HfZrVN3 (P3m1) was studied in BLYP (remark: doubtful: it includes the strain energy of another functional's geometry), where its heat of formation equals -1.59 eV/atom. YScSi2O7 (C2) was studied in LDA, where its lattice constant a equals 6.642 Å, its cell length b equals 8.575 Å, its cell length c equals 4.663 Å, its ρ equals 3.853 g/cm3, its ⟨dNN⟩ equals 1.720 Å and its mean nearest-neighbour (NN) distance of scandium for a coordination number of 6 equals 2.093 Å. Neutral v_{N} (next to 1 Ge and 2 Si) in ordered Ge1.5Si1.5N4 (P-6) (28-atom host supercell) was studied in PBE (remark: doubtful), where its M_tot per cell equals 0.390 μB and its highest spin magnetic moment among all atomic sites equals 0.024 μB. Within HSEsol, I substituting for S (next to 1 Pt and 2 Zr) in a sheet of ZrPtS2Se2 (12.5% I) (remark: doubtful) is found to have a calculated largest energy gap near the Fermi level of 0.841 eV. Within LDA, an isolated sheet of VPBr (P3m1) (3-layer slab) is found to have a N(E) within ~0.2 eV of EF of 0.810 states/eV per atom, a near-EF spin polarization of 82.28 % and a highest spin magnetic moment among all atomic sites of 0.901 μB. Within PBEsol, a (010)-oriented MgIn2Sb surface (Cm) (4.1 Å slab) is found to have a calculated E_gap of 0.00 eV. a (10-10)-oriented CuBi surface (P63/mmc) (11.3 Å slab) was studied in PBE+D3(BJ), where its N(E) within ~0.2 eV of EF equals 0.305 states/eV per atom. Mg2TiSiO6 (R3) was studied in rigid-ion Morse (force field), where its arithmetic mean of the Voigt and Reuss shear moduli equals 98.79 GPa, its Hill Young's modulus EH equals 256.4 GPa, its max. Γ phonon freq. (computed cell) equals 883.6 cm-1, its ΔH_mix relative to MgSiO3 (R3c) and MgTiO3 (R3c) equals 15.12 meV/atom, its ν (Hill average) equals 0.298 and its polycrystalline longitudinal sound velocity equals 9.472 km s⁻¹. Measurements on InAs0.5Sb0.5 (alloy, zinc blende, F-43m) find a band gap of 0.11 eV (film, 5 K, magneto-infrared transmission). a (11-20)-oriented ordered InAs0.5Sb0.5 surface (P3m1) (6.8 Å slab) was studied in HSE06, where its calculated E_gap equals 1.33 eV. Within PBE+U, a (100)-oriented ordered SrHf0.5Ti0.5O3 surface (I4/m) (5.6 Å slab) is found to have an EA of 1.10 eV. N_{Ge} in Si4GeC3 (P-43m) (1 out of 4) was studied in r2SCAN+rVV10 (remark: doubtful: it includes the strain energy of another functional's geometry), where its substitution energy E_sub equals -4.95 eV. Within PBE+D3, Al2NP (R3m) (remark: doubtful: it includes the strain energy of another functional's geometry) is found to have a heat of formation of -0.77 eV/atom.